DFT results

| Formula | Space group | System | Theory | Remark | Result | experimental value |
|---|---|---|---|---|---|---|
| monoclinic LiEuB3S6 | Cc | - | PBE+U | - | heat of formation -1.2 eV atom⁻¹ | - |
| Co2AlO4 spinel | - | - | AM05 | - | calculated bandgap 0.0 eV | - |
| tetragonal germanium oxide (GeO2) | I41/amd | - | PBE0 | - | calculated minimum direct band gap 5.625 eV | GeO2 (rutile, P42/mnm): band gap 4.68 eV (10 K, optical absorption) |
| rhombohedral Al3NO3 | R-3m | uniaxially strained by -1% along [0001] | DFT-PBEsol | without LO-TO splitting | highest Γ-point phonon frequency 878 1/cm | - |
| hexagonal niobium monoarsenide (NbAs) | P63mc | - | DFT-PBE | - | density 6.667 g/cc; mean distance to the closest neighbouring atom 2.529 Å; lattice parameter along the a axis 3.399 Å; unit cell dimension c 8.356 Å; d_min(Nb–any atom) 2.529 Å | NbAs (tetragonal, I41md): density 7.93 g/cm³ |
| Li4NbO4 | I4/m | +1% biaxial strain in the (001) plane | PET-OMat-S (machine-learned potential) | - | average volume per atom 11 Å3/atom | - |
| hexagonal Ge3C | P-6m2 | - | DFT-PBE | - | lowest q = 0 optical phonon frequency ν_opt (minus sign if imaginary) 51.31 1/cm | - |
| HfZrTi2O8 | P2 | - | PBEsol+U | - | me* 0.74 m₀ | - |
| monoclinic K2PbGeO4 | C2 | - | DFT-r2SCAN | - | calculated minimum direct band gap 3.434 eV | - |
| cubic antiperovskite Ca3SbN | - | uniaxially strained by -2% along [110] | DFT-PBE | - | lowest q = 0 optical phonon frequency ν_opt (minus sign if imaginary) 102.8 1/cm | - |
| PtPdSi2 | Pmn21 | -2% biaxial strain in the (001) plane | DFT (LDA) | - | average volume per atom 14 Å3/atom | - |
| cubic ordered Hf0.25Zr0.75N | Pm-3m | - | SCAN | doubtful: it includes the strain energy of another functional's geometry | heat of formation -2.0 eV atom⁻¹ | - |
| rhombohedral Fe3SbO7 | R3m | - | CHGNet 0.3.0 (machine-learned potential) | - | average volume per atom 13 Å3/atom | - |
| tetrataenite (NiFe) | - | biaxial ε∥ = -3%, (001) plane | DFT-r2SCAN | - | average volume per atom 11 Å3/atom | unstrained NiFe (P4/mmm): volume 11.49 Å³/atom (diffraction) |
| monoclinic ordered Ge0.5Si0.5O2 | P21/c | uniaxially strained by -0.5% along [100] | DFT-PBE | - | average volume per atom 9 Å3/atom | - |
| hexagonal KSrCO3F | P-6m2 | uniaxially strained by +3% along [0001] | DFT-r2SCAN | - | total (electronic + ionic) dielectric constant 10 | - |
| tetragonal vanadyl molybdate (VMoO5) | P4/n | applied [001]–[110] shear of +3.6% | DFT (LDA) | - | total magnetic moment per atom 0.1 μB/atom | - |
| tungsten disulphide (WS2) | - | 2D sheet, biaxial strain ε∥ = -1.5% | DFT-PBE | - | VBM depth below vacuum 5.5 eV | - |
| monoclinic ordered TiSi0.5Ge1.5 | C2 | - | DFT-PBE | - | electronic DOS in a window of about ±0.4 eV centered on the Fermi energy 0.375 states/eV per atom | - |
| monoclinic Cd3ZnS2Se2 | Pm | uniaxially strained by -1.5% along [010] | PET-MAD-S 1.6 (machine-learned potential) | - | average volume per atom 25 Å3/atom | - |
| hexagonal bismuth niobium carbide (BiNbC2) | P63mc | - | HSE06+D3(BJ)-ATM | - | calculated bandgap 0.7 eV | - |
| beta-germanium(IV) nitride | P63/m | - | HSE06@PBE | - | calculated minimum direct band gap 3.630 eV | - |
| trigonal Co-Cu-Al compound CoCuAl | P3m1 | - | DFT-PBEsol | doubtful | largest local spin magnetic moment μ_spin 1.170 μB | - |
| In6SbAs5 | P3m1 | -1% uniaxial strain along [0001] | DFT-PBEsol | - | E_strained − E_unstrained 0.853 meV per atom; longitudinal stress in uniaxial tension (+) or compression (−) -0.839 GPa | - |
| cubic vanadium oxide (V3O4) | Fd-3m | in the unit cell of Fe3O4 | DFT-PBE | - | spin polarisation in the vicinity of the Fermi level 28.23 %; largest local spin magnetic moment μ_spin 1.442 μB | - |
| hexagonal YFO (YFeO3) | P63/mmc | - | DFT-r2SCAN | not the ground state | largest local spin magnetic moment μ_spin 4.124 μB | - |
| tetragonal copper tin oxide (CuSnO2) | P4mm | - | r2SCAN+D3(BJ) | doubtful: it relaxed to a cell whose proportions differ from the given one's by over 8% | electronic DOS in a window of about ±0.2 eV centered on the Fermi energy 0.235 states/eV per atom; average band velocity magnitude at EF 5.186 10⁵ m/s | - |
| orthorhombic titanium molybdenum ruthenium silicide (Ti2MoRu3Si3) | Amm2 | - | DFT-PBE | - | electronic DOS in a window of about ±0.2 eV centered on the Fermi energy 0.748 states/eV per atom | - |
| cubic lead titanium oxide | - | - | DFT-PBEsol | - | lowest q = 0 optical phonon frequency ν_opt (minus sign if imaginary) -147.4 1/cm | - |
| cubic calcium ruthenium trioxide | - | in the unit cell of SrRuO3 | DFT-PBEsol | doubtful | total magnetic moment per atom 0.4 μB/atom | - |
| laffittite (AgHgAsS3) | - | biaxial ε∥ = -4.5%, (001) plane | DFT (LDA) | - | me* 0.75 m₀ | - |
| orthorhombic CdSbSnI | Pmmn | P = 2 GPa | DFT-r2SCAN | - | calculated bandgap 0.0 eV | - |